{"compound": "magnesium sulfide (MgS)", "space_group": "#160", "method": "HSE06+D3", "volume [Å³ per atom]": 17, "lab value": "MgS (Fm-3m): volume 17.61 Å³/atom (diffraction)"}
{"compound": "TaTeSe", "space_group": "#12", "method": "r²SCAN+D4", "volume [Å³ per atom]": 25}
{"compound": "OsAg₃O₆", "space_group": "#148", "method": "r2SCAN", "volume [Å³ per atom]": 13}
{"compound": "ReO3-type uranium trioxide", "method": "r2SCAN", "volume [Å³ per atom]": 18, "lab value": "volume 18.06 Å³/atom (diffraction)"}
{"compound": "HfCs₁₂SiTe₂F₁₆", "space_group": "#65", "method": "r²SCAN+rVV10", "volume [Å³ per atom]": 26}
{"compound": "InKO₂", "space_group": "#166", "method": "r2SCAN", "volume [Å³ per atom]": 14}
{"compound": "SrH2Te2O8", "space_group": "P21/c", "method": "r2SCAN", "volume [Å³ per atom]": 12}
{"compound": "NaBiSiO5", "space_group": "Pnma", "method": "r2SCAN", "volume [Å³ per atom]": 13}
{"compound": "TaHf₁₃As₁₄", "space_group": "#173", "method": "r2SCAN", "volume [Å³ per atom]": 20}
{"compound": "Al₇LiO₂N₆", "space_group": "#26", "method": "r2SCAN", "volume [Å³ per atom]": 10}
{"compound": "CdCuSCl", "space_group": "#59", "method": "r²SCAN+rVV10", "volume [Å³ per atom]": 22}
{"compound": "NaPb3SnV3O12", "space_group": "P-3", "method": "HSE06", "volume [Å³ per atom]": 17}